DFT results

crystal & symmetry & system & method & remark & result & observed \\
\hline
CrPt$_{9}$Cu$_{2}$ & #123 & - & MACE-MPA-0 (machine-learned potential) & - & lowest Γ-point phonon frequency excluding acoustic modes (imaginary reported as negative) 59.39 cm⁻¹ & - \\
Nb6Mg3Ag & Amm2 & on the lattice of Nb6AgHg3 & r²SCAN+SOC & - & density of states within about 0.2 eV of the Fermi energy 0.712 states/eV per atom & - \\
Ti$_{2}$Nb$_{3}$Ni$_{5}$ & #123 & - & r2SCAN meta-GGA & - & density of states within about 0.2 eV of the Fermi energy 0.922 states/eV per atom; G$_{VRH}$ 52.41 GPa; polycrystalline Young's modulus (Hill) 144.1 GPa; C11 230.9 GPa; C12 170.3 GPa; C13 163.1 GPa & - \\
Ta3NbRu4 & I4/mmm & - & PET-MAD-S 1.6 (machine-learned potential) & without LO-TO splitting & maximum zone-center phonon frequency (no LO-TO splitting) 212 cm⁻¹ & - \\
Li2InGaSe4 & I-42m & - & optB88-vdW & doubtful: it includes the strain energy of another functional's geometry & ΔH$_{f}$ -0.8 eV atom⁻¹ & - \\
LaZnAl$_{2}$Ga & #107 & cell parameters taken from LaZnAl$_{2}$Si & HSE06 hybrid DFT & doubtful & density of states within about 0.2 eV of the Fermi energy 0.167 states/eV per atom & - \\
HfSnO$_{4}$ & #115 & at 12 GPa & DFT (PBEsol) & - & m$_{e}$* 0.31 m0 & - \\
CaSnCd$_{2}$O$_{4}$ & #6 & - & DFT-LDA & doubtful: it includes the strain energy of another functional's geometry & E − E(Pmm2 ordering) 36.33 meV/atom & - \\
Ge$_{3}$Si$_{6}$C & #160 & +2% equibiaxial strain in (0001) & r2SCAN meta-GGA & - & volume per atom 19 Å³ per atom & - \\
C$_{4}$H$_{12}$CuN$_{2}$O$_{4}$ & #14 & - & PBEsol+DMFT & - & maximum long-time d-shell magnetic moment in the paramagnetic phase 0.804 μB; largest unscreened (instantaneous) d-shell local moment 0.910 μB & - \\
GeTa$_{2}$Se$_{4}$ & #12 & - & BLYP & - & density of states within about 0.2 eV of the Fermi energy 0.434 states/eV per atom & - \\
CrHfCN & #43 & - & HSE12s & - & density of states within about 0.4 eV of the Fermi energy 0.088 states/eV per atom; spin polarization P close to the Fermi level 33.07 %; maximum site-projected spin moment 2.684 μB & - \\
Au$_{2}$CuSbS$_{4}$ & #121 & - & DFT (PBEsol) & - & ΔH$_{f}$ 0.0 eV atom⁻¹ & - \\
ScGa$_{3}$Al$_{3}$N$_{7}$ & #8 & - & MACE-MPA-0 (machine-learned potential) & - & ΔH$_{f}$ -1.0 eV atom⁻¹ & - \\
MgCrRh2 & P4/mmm & - & AM05 & - & volume per atom 14 Å³ per atom & - \\
stibnite Sb$_{2}$S$_{3}$ & #62 & -1.5% equibiaxial strain in (100) & rev-vdW-DF2 & - & volume per atom 24 Å³ per atom & unstrained Sb2S3 (Pnma): volume 24.37 Å³/atom (diffraction) \\